Computed values

HSE06+D3(BJ) predicts that the Se_Sn⁰ defect (site 2 of 4) in trigonal Sn₄GeS₄Se₆ in No. 156 (cell size N_atoms = 45) has a calculated widest gap near the Fermi level of 0.808 eV and a calculated gap between filled and empty levels of 0.808 eV.
DD-r2SCANH predicts that the Mg_Cu defect in tetragonal CuNa₅O₂S in No. 123 (substituted fraction x = 1/4) has a calculated widest gap near the Fermi level of 2.048 eV, a calculated gap between filled and empty levels of 1.389 eV, a net spin moment of the cell of 1 μB and a largest spin moment on one atom of 0.061 μB.
HSE06+D3(BJ) gives the Sc_Cu defect in orthorhombic CuC₂N₃ in No. 63 (substituted fraction x = 1/6) a calculated widest gap near the Fermi level of 2.328 eV.
HSE06 hybrid DFT predicts that the As_Se defect (next to 4 La and 1 Se) in monoclinic LaSe₂ in No. 12 (substituted fraction x = 1/16) has a calculated widest gap near the Fermi level of 0.959 eV, a calculated gap between filled and empty levels of 0.482 eV, a net spin moment of the cell of 0.999 μB and a largest spin moment on one atom of 0.294 μB. Experimentally, LaSe2 (P21/c) has a band gap of 1.06 eV (film, optical transmission).
GGA-PBEsol predicts that the Ta_Nb defect in tetragonal NbTlNa₂O₄ in No. 121 (substituted fraction x = 1/4) has a calculated widest gap near the Fermi level of 3.372 eV and a calculated gap between filled and empty levels of 3.372 eV.
GGA-PBEsol predicts that Cd3HgS3Se in Cm has a calculated widest gap near the Fermi level of 0.417 eV and a calculated gap between filled and empty levels of 0.417 eV.
HSE06 hybrid DFT predicts that S substituting for P (site 6 of 6) in Ga4NP3 in Cm (1 in 12) has a calculated widest gap near the Fermi level of 1.267 eV and a calculated gap between filled and empty levels of 0.000 eV.
r2SCAN+D3(BJ) gives the S_P defect in orthorhombic GaInPSb in No. 24 (substituted fraction x = 1/8) a calculated widest gap near the Fermi level of 0.610 eV and a calculated gap between filled and empty levels of 0.000 eV.
HSE06 hybrid DFT gives the v_N⁰ defect (site 3 of 7) in monoclinic Al₂Ga₄InN₇ in No. 8 (cell size N_atoms = 42) (remark: doubtful) a calculated widest gap near the Fermi level of 1.562 eV, a net spin moment of the cell of 0.500 μB and a largest spin moment on one atom of 0.074 μB.
AK13 predicts that the Ga_Cd defect in orthorhombic ordered Cd₀.₄Zn₀.₆O in No. 44 (substituted fraction x = 1/6) has a calculated widest gap near the Fermi level of 1.072 eV and a calculated gap between filled and empty levels of 0.000 eV. Experiment gives Cd0.4Zn0.6O (alloy, wurtzite, P63mc) an optical gap of 2.95 eV (direct, electrodeposited polycrystalline film, optical transmission).
PBEsol+SOC gives Li4OsH6 in R-3c a calculated widest gap near the Fermi level of 2.378 eV and a calculated gap between filled and empty levels of 2.378 eV.
AM05 gives the P_N defect in rhombohedral Ga₇N₃As₄ in No. 146 (substituted fraction x = 1/6) a calculated widest gap near the Fermi level of 0.273 eV and a calculated gap between filled and empty levels of 0.273 eV.
HSE06 hybrid DFT gives a neutral P vacancy (site 3 of 4) in InGa7P8 in Amm2 (32-atom cell) a calculated widest gap near the Fermi level of 0.743 eV and a calculated gap between filled and empty levels of 0.000 eV.
HSE06 hybrid DFT gives Mg substituting for Sn in rutile SnO2 in P42/mnm (1 in 8) a calculated widest gap near the Fermi level of 2.452 eV and a calculated gap between filled and empty levels of 0.000 eV. Experiment gives SnO2 (P42/mnm) a band gap of 3.6 eV (n-type).
ωB97X gives orthorhombic TaLaCa₂N₄ in No. 31 a calculated widest gap near the Fermi level of 7.814 eV and a calculated gap between filled and empty levels of 7.814 eV.
GGA-PBEsol predicts that a neutral Ga vacancy (site 3 of 3) in Ga3AlP3As in Pmm2 (32-atom cell) (remark: doubtful: the moment doesn't fit the electron count, so bands are partly filled on this k-mesh) has a calculated widest gap near the Fermi level of 1.041 eV and a calculated gap between filled and empty levels of 0.000 eV.
r2SCAN meta-GGA gives the Sb_Al⁰ defect in orthorhombic AlPt₂Hf₂Sb in No. 43 (cell size N_atoms = 24) a calculated widest gap near the Fermi level of 1.096 eV and a calculated gap between filled and empty levels of 0.000 eV.
N12-SX gives rhombohedral GaIn₆PAs₆ in No. 160 a calculated widest gap near the Fermi level of 0.423 eV and a calculated gap between filled and empty levels of 0.423 eV.
revTPSS gives the Si_Al defect (next to 3 Sb and 1 Se) in orthorhombic Al₅Sb₃Se₃ in No. 25 (doped with 10% silicon) a calculated widest gap near the Fermi level of 0.932 eV and a calculated gap between filled and empty levels of 0.000 eV.
r2SCAN meta-GGA gives the v_Sb⁰ defect (site 1 of 4) in monoclinic ordered InAs₀.₂Sb₀.₈ in No. 8 (cell size N_atoms = 30) a calculated widest gap near the Fermi level of 0.219 eV and a calculated gap between filled and empty levels of 0.000 eV.
HSE06 hybrid DFT gives the Ga_Si defect in gamma-Y₂Si₂O₇ (substituted fraction x = 1/8) a calculated widest gap near the Fermi level of 4.639 eV, a calculated gap between filled and empty levels of 1.889 eV, a net spin moment of the cell of 1 μB and a largest spin moment on one atom of 0.785 μB.
HSEsol predicts that the Te_S defect (site 1 of 3) in a sheet of ordered PtS₁.₅Se₀.₅ (doped with 16.7% tellurium) has a calculated widest gap near the Fermi level of 1.913 eV and a calculated gap between filled and empty levels of 1.913 eV.
DFT-LDA gives the Bi_Ge defect in monoclinic ZrGeO₄ in No. 15 (substituted fraction x = 1/4) a calculated widest gap near the Fermi level of 2.184 eV and a calculated gap between filled and empty levels of 0.000 eV.
r2SCAN meta-GGA predicts that the Ag_Cd defect (site 1 of 2) in monoclinic ZnCdMg₂O₄ in No. 6 (substituted fraction x = 1/4) has a calculated widest gap near the Fermi level of 0.965 eV and a calculated gap between filled and empty levels of 0.000 eV.